Computed values

Compound & Symmetry & Functional & Atomic volume [Å³ per atom] & measured \\
\hline
In2GaAlSb4 & Cm & PET-OMAD-S+D3(BJ) (machine-learned potential) & 30.4 & - \\
PbSbO$_{2}$Br & I4mm & RPBE & 22.2 & - \\
Si$_{5}$C$_{3}$ & P-43m & PET-MAD-S 1.6 (machine-learned potential) & 12.5 & - \\
CoAgAl & I4mm & MACE-MPA-0 (machine-learned potential) & 14.1 & - \\
Fe$_{2}$AlO$_{4}$ spinel & Fd-3m & PET-OMat-S (machine-learned potential) & 10.4 & - \\
Cd$_{4}$ZnTe$_{5}$ & Imm2 & bond-order (force field) & 32.6 & - \\
CaMg$_{3}$O$_{4}$ & Pm-3m & rigid-ion Morse (force field) & 10.9 & - \\
Ga$_{2}$Al$_{3}$P$_{4}$As & Cm & PET-MAD-S 1.6 (machine-learned potential) & 20.9 & - \\
Al$_{3}$PAs$_{2}$ & I-4m2 & GGA-PBEsol & 22.1 & - \\
Ag$_{3}$Cd & P6$_{3}$/mmc & SevenNet-0 (machine-learned potential) & 18.7 & - \\
wolframite indium tantalate & P2/c & GGA-PBE & 12.5 & volume = 11.98 Å³/atom (diffraction) \\
beta-lithium aluminide & - & GGA-PBE & 16.1 & - \\
MoAsF & R3m & LDA & 15.6 & - \\
Ta2N & P-3m1 & PET-OMat-S (machine-learned potential) & 13.5 & - \\
Y$_{3}$ScPt$_{4}$Bi$_{4}$ & P-43m & PET-OMat-S (machine-learned potential) & 25.0 & - \\
HfZrTiS6 & R3 & r2SCAN+D3(BJ) & 21.3 & - \\
RuIrPtNiAl4 & Pmmm & PET-OMat-S (machine-learned potential) & 13.4 & - \\
Cd2Zn3Se2Te3 & R3m & MACE-MPA-0 (machine-learned potential) & 29.9 & - \\
Sr$_{5}$SbP$_{2}$O$_{12}$ & P2/m & GGA-PBE & 12.8 & - \\
Sn$_{2}$AuAg$_{4}$In$_{5}$ & Cm & GGA-PBEsol & 21.5 & - \\
TiTaC$_{2}$ & R-3m & GGA-PBEsol & 10.5 & - \\
Ga2AlSb2As & Cm & GGA-PBEsol & 26.7 & - \\
Ga$_{3}$AlInAsSb$_{4}$ & Cm & GGA-PBE & 30.1 & - \\
HfZrC$_{2}$ & P4/mmm & PBE+rVV10L & 12.7 & - \\